Calculated properties

formula  symmetry  theory  remark  result  experiment
SiGe5N8  #82  PET-OMat-S (machine-learned potential)  -  Voigt–Reuss–Hill shear modulus 107.8 GPa; Hill-averaged Young's modulus 272.7 GPa; highest Gamma-point phonon wavenumber of the calculated cell 841.7 cm^-1; alloy formation enthalpy from the I-43d parent compounds Ge3N4 and Si3N4 3.270 meV atom⁻¹  -
NaC  #71  PBE  -  Voigt–Reuss–Hill shear modulus 15.20 GPa; Hill-averaged Young's modulus 38.90 GPa  -
Y3ScIn4O12  #146  SevenNet-0 (machine-learned potential)  -  Voigt–Reuss–Hill shear modulus 53.98 GPa; Hill-averaged Young's modulus 143.8 GPa; highest Gamma-point phonon wavenumber of the calculated cell 568.2 cm^-1; alloy formation enthalpy from the R3c parent compounds ScInO3 and YInO3 6.575 meV atom⁻¹  -
PbSnI4  #166  PET-OMat-S+D3(BJ) (machine-learned potential)  -  Voigt–Reuss–Hill shear modulus 6.26 GPa; Hill-averaged Young's modulus 16.22 GPa; elastic tensor component C11 24.37 GPa; elastic tensor component C12 9.91 GPa; elastic tensor component C13 8.38 GPa; elastic tensor component C33 17.97 GPa  -
Y4Ti3NiO12  #2  SevenNet-0 (machine-learned potential)  not the ground state  Voigt–Reuss–Hill shear modulus 58.14 GPa; Hill-averaged Young's modulus 155.9 GPa; highest Gamma-point phonon wavenumber of the calculated cell 528.9 cm^-1; alloy formation enthalpy from the Pnma parent compounds YTiO3 and YNiO3 -136.5 meV atom⁻¹; Hill-averaged Poisson ratio 0.341; longitudinal sound velocity v_l (polycrystalline) 6.718 km s⁻¹  -
Sc2AlInN4  Cmmm  SevenNet-l3i5 (machine-learned potential)  -  Voigt–Reuss–Hill shear modulus 117.4 GPa; Hill-averaged Young's modulus 294.3 GPa; highest Gamma-point phonon wavenumber of the calculated cell 629.7 cm^-1; alloy formation enthalpy from the Cmmm parent compounds Sc3InN4 and Al3InN4 15.09 meV atom⁻¹  -
Al4GeO8  #12  rigid-ion Morse (force field)  -  Voigt–Reuss–Hill shear modulus 97.63 GPa; Hill-averaged Young's modulus 252.1 GPa; Hill-averaged Poisson ratio 0.291; longitudinal sound velocity v_l (polycrystalline) 8.967 km s⁻¹; S-wave velocity of the polycrystalline material 4.869 km s⁻¹; elastic Debye temperature θ_D 761.8 K  -
diamond-cubic Ge  Fd-3m  r2SCAN  -  Voigt–Reuss–Hill shear modulus 54.68 GPa; Hill-averaged Young's modulus 130.6 GPa; elastic tensor component C11 125.7 GPa; elastic tensor component C12 43.96 GPa; elastic tensor component C44 66.46 GPa; Hill-averaged Poisson ratio 0.194  shear modulus 52 GPa (diamond cubic, 300 K, square root of c44(c11-c12)/2 from single-crystal constants), Young's modulus 131.6 GPa (isotropic aggregate from single-crystal data), C11 128.53 GPa (single crystal, 293 K, high purity), C12 49.4 GPa (298 K), C44 68.3 GPa (single crystal, 300 K), Poisson's ratio 0.207 (isotropic average of measured elastic constants)
BaFeNiAl9  #187  PET-OMat-S (machine-learned potential)  -  Voigt–Reuss–Hill shear modulus 57.35 GPa; Hill-averaged Young's modulus 138.8 GPa; highest Gamma-point phonon wavenumber of the calculated cell 454.6 cm^-1; alloy formation enthalpy from the P6/mmm parent compounds BaFe2Al9 and BaNi2Al9 -23.68 meV atom⁻¹; Hill-averaged Poisson ratio 0.210; longitudinal sound velocity v_l (polycrystalline) 6.447 km s⁻¹  -
B4PN3  #215  PET-MAD-S 1.6 (machine-learned potential)  -  Voigt–Reuss–Hill shear modulus 258.5 GPa; Hill-averaged Young's modulus 588.6 GPa; highest Gamma-point phonon wavenumber of the calculated cell 1161 cm^-1; alloy formation enthalpy from the F-43m parent compounds BN and BP 541.3 meV atom⁻¹  -
Ga5AlPN5  #8  SevenNet-l3i5 (machine-learned potential)  -  Voigt–Reuss–Hill shear modulus 67.16 GPa; Hill-averaged Young's modulus 173.2 GPa; highest Gamma-point phonon wavenumber of the calculated cell 590.7 cm^-1; alloy formation enthalpy from the Cm parent compounds Ga5AlN6 and Ga5AlP6 173.4 meV atom⁻¹; Hill-averaged Poisson ratio 0.290; empirical Vickers hardness estimate 10.14 GPa  -
Li2FeCoO4  #12  MACE-MPA-0 (machine-learned potential)  -  Voigt–Reuss–Hill shear modulus 53.61 GPa; Hill-averaged Young's modulus 136.3 GPa  -
InGaAl6P6As2  #8  PET-MAD-S 1.6 (machine-learned potential)  -  Voigt–Reuss–Hill shear modulus 42.70 GPa; Hill-averaged Young's modulus 107.4 GPa; highest Gamma-point phonon wavenumber of the calculated cell 455.3 cm^-1; alloy formation enthalpy from the R3m parent compounds GaAl3P3As and InAl3P3As -1.538 meV atom⁻¹  -
SnSiO4  #4  rigid-ion Morse (force field)  doubtful: it relaxed to a cell whose proportions differ from the given one's by over 8%  Voigt–Reuss–Hill shear modulus 30.22 GPa; Hill-averaged Young's modulus 62.91 GPa; Hill-averaged Poisson ratio 0.041; longitudinal sound velocity v_l (polycrystalline) 3.962 km s⁻¹; S-wave velocity of the polycrystalline material 2.741 km s⁻¹; elastic Debye temperature θ_D 364.0 K  -
Ag4BrCl3  #221  GFN1-xTB (tight binding)  -  Voigt–Reuss–Hill shear modulus 8.52 GPa; Hill-averaged Young's modulus 24.38 GPa; alloy formation enthalpy from the Fm-3m parent compounds AgBr and AgCl -0.194 meV atom⁻¹; Hill-averaged Poisson ratio 0.430; longitudinal sound velocity v_l (polycrystalline) 3.503 km s⁻¹; S-wave velocity of the polycrystalline material 1.226 km s⁻¹  -
AlBP2  #115  PBEsol  -  Voigt–Reuss–Hill shear modulus 74.98 GPa; Hill-averaged Young's modulus 184.9 GPa; Hill-averaged Poisson ratio 0.233; longitudinal sound velocity v_l (polycrystalline) 9.033 km s⁻¹; S-wave velocity of the polycrystalline material 5.331 km s⁻¹; elastic Debye temperature θ_D 702.4 K  -
FeGa2F9  #164  PET-OMat-S (machine-learned potential)  -  Voigt–Reuss–Hill shear modulus 51.53 GPa; Hill-averaged Young's modulus 132.6 GPa; elastic tensor component C11 169.4 GPa; elastic tensor component C12 57.73 GPa; elastic tensor component C13 83.84 GPa; elastic tensor component C33 143.3 GPa  -
Sr4AlTaO8  C2/m  PBE  -  Voigt–Reuss–Hill shear modulus 72.91 GPa; Hill-averaged Young's modulus 182.5 GPa  -
In4GaAs4Sb  #160  PET-OMAD-S (machine-learned potential)  -  Voigt–Reuss–Hill shear modulus 26.06 GPa; Hill-averaged Young's modulus 67.10 GPa; elastic tensor component C11 93.26 GPa; elastic tensor component C12 34.79 GPa; elastic tensor component C13 29.21 GPa; elastic tensor component C33 100.2 GPa  -
In2PAs  I-42d  PBEsol  -  Voigt–Reuss–Hill shear modulus 29.81 GPa; Hill-averaged Young's modulus 77.13 GPa; elastic tensor component C11 88.13 GPa; elastic tensor component C12 49.26 GPa; elastic tensor component C13 49.42 GPa; elastic tensor component C33 88.05 GPa  -
Sn3Si4Ge  #8  PET-MAD-S 1.6 (machine-learned potential)  -  Voigt–Reuss–Hill shear modulus 32.14 GPa; Hill-averaged Young's modulus 81.74 GPa; highest Gamma-point phonon wavenumber of the calculated cell 417.4 cm^-1; alloy formation enthalpy from the Cm parent compounds Sn3Ge5 and Sn3Si5 4.757 meV atom⁻¹; Hill-averaged Poisson ratio 0.272; empirical Vickers hardness estimate 4.853 GPa  -
Ga5AlP3As3  Pm  GFN1-xTB (tight binding)  -  Voigt–Reuss–Hill shear modulus 33.14 GPa; Hill-averaged Young's modulus 84.54 GPa; Hill-averaged Poisson ratio 0.276; empirical Vickers hardness estimate 5.004 GPa; longitudinal sound velocity v_l (polycrystalline) 5.048 km s⁻¹; S-wave velocity of the polycrystalline material 2.810 km s⁻¹  -
HgZnSeTe  #160  Stillinger-Weber (force field)  -  Voigt–Reuss–Hill shear modulus 19.55 GPa; Hill-averaged Young's modulus 52.57 GPa; elastic tensor component C11 79.55 GPa; elastic tensor component C12 42.25 GPa; elastic tensor component C13 42.74 GPa; elastic tensor component C33 94.40 GPa  -
Sn4GeC3  P-43m  SevenNet-l3i5 (machine-learned potential)  -  Voigt–Reuss–Hill shear modulus 36.94 GPa; Hill-averaged Young's modulus 98.48 GPa; highest Gamma-point phonon wavenumber of the calculated cell 514.2 cm^-1; alloy formation enthalpy from the F-43m parent compounds SnGe and SnC 149.7 meV atom⁻¹  -
NaLiGe2Si2N6  #8  PET-OMAD-S (machine-learned potential)  -  Voigt–Reuss–Hill shear modulus 91.88 GPa; Hill-averaged Young's modulus 228.8 GPa; highest Gamma-point phonon wavenumber of the calculated cell 1002 cm^-1; alloy formation enthalpy from the Cm parent compounds NaGeSiN3 and LiGeSiN3 30.86 meV atom⁻¹; Hill-averaged Poisson ratio 0.245; longitudinal sound velocity v_l (polycrystalline) 8.305 km s⁻¹  -
ZrTi2N3  #71  PET-OMat-S (machine-learned potential)  -  Voigt–Reuss–Hill shear modulus 135.9 GPa; Hill-averaged Young's modulus 344.6 GPa; Hill-averaged Poisson ratio 0.268; longitudinal sound velocity v_l (polycrystalline) 8.447 km s⁻¹; S-wave velocity of the polycrystalline material 4.757 km s⁻¹; elastic Debye temperature θ_D 718.4 K  -
Ni3Al2Sb2  #8  PET-OMat-S (machine-learned potential)  -  Voigt–Reuss–Hill shear modulus 52.67 GPa; Hill-averaged Young's modulus 136.9 GPa; Hill-averaged Poisson ratio 0.299; longitudinal sound velocity v_l (polycrystalline) 5.136 km s⁻¹; S-wave velocity of the polycrystalline material 2.749 km s⁻¹; elastic Debye temperature θ_D 361.9 K  -
HfZrCl8  P2  PBE+D3(BJ)  -  Voigt–Reuss–Hill shear modulus 6.48 GPa; Hill-averaged Young's modulus 16.38 GPa; highest Gamma-point phonon wavenumber of the calculated cell 392.5 cm^-1; alloy formation enthalpy from the P2/c parent compounds HfCl4 and ZrCl4 -0.109 meV atom⁻¹; Hill-averaged Poisson ratio 0.264  -
Sc3In2AlN6  #10  PET-OMat-S+D3(BJ) (machine-learned potential)  -  Voigt–Reuss–Hill shear modulus 133.2 GPa; Hill-averaged Young's modulus 325.1 GPa; highest Gamma-point phonon wavenumber of the calculated cell 646.0 cm^-1; alloy formation enthalpy from the P2/m parent compounds Sc5AlN6 and In5AlN6 36.10 meV atom⁻¹; Hill-averaged Poisson ratio 0.221; longitudinal sound velocity v_l (polycrystalline) 7.967 km s⁻¹  -
TaNbW2Mo2  #38  SevenNet-0 (machine-learned potential)  -  Voigt–Reuss–Hill shear modulus 31.27 GPa; Hill-averaged Young's modulus 89.85 GPa  -
InGaSb2  #8  PET-OMat-S (machine-learned potential)  -  Voigt–Reuss–Hill shear modulus 22.15 GPa; Hill-averaged Young's modulus 57.01 GPa  -
Zn3STe2  #21  PET-MAD-S 1.6 (machine-learned potential)  -  Voigt–Reuss–Hill shear modulus 25.73 GPa; Hill-averaged Young's modulus 66.63 GPa; highest Gamma-point phonon wavenumber of the calculated cell 279.0 cm^-1  -